We ran PBE on TiTaO4 [I-4m2, No. 119] and found that its magnetic moment is 0.13 μB per atom.

Experimentally, unstrained Al2S3 (γ, R-3c) has a density of 2.36 g/cm³. We ran PBE on Al2S3 [R-3c, No. 167] ((0001)-plane biaxial strain: +3%) and found that its lattice constant a is 6.256 Å, its lattice constant c is 16.18 Å, its density is 2.728 g/cm³, its mean distance to the nearest neighbour is 2.438 Å, its shortest distance from S to its first shell of neighbours is 2.438 Å and its longest distance from S to its first shell of neighbours is 2.492 Å.

As measured, Sn (α, Fd-3m) at ambient pressure has a band gap of 0.0 eV (300 K). We ran GW (G0W0 from PBE) on Sn [Fd-3m] (at 8 GPa) and found that its calculated smallest direct gap is 0.758 eV.

When Si0.75Ge0.25 (diamond-type random alloy, Fd-3m) is measured, the highest zone-centre phonon is 502 cm⁻¹ (film, 300 K, Raman scattering). When GeSi3 [P-4m2, No. 115] is calculated with PBE (remark: without LO-TO splitting), the highest zone-center phonon is 477 cm⁻¹.

We ran PBE+U on Sr3ZrTi2O9 [P4/mmm, No. 123] and found that its volume is 13.2 Å³ per atom.

When NbVN2 [Pmm2, No. 25] is calculated with PBEsol, the density of states within about 0.2 eV of the Fermi level is 0.135 states/eV per atom, the shear modulus (Hill average) is 242.2 GPa and the Young's modulus (Hill average) is 586.9 GPa.

When rock-salt LaAs [Fm-3m, No. 225] ((001)-plane biaxial strain: -3%) is calculated with r2SCAN, the energy relative to the unstrained cell is 33.09 meV/atom and the mean in-plane stress, positive in tension is -6.380 GPa.

We ran PBE on LiPt4Au2Cd [Pmmm, No. 47] and found that its formation energy is -0.16 eV per atom.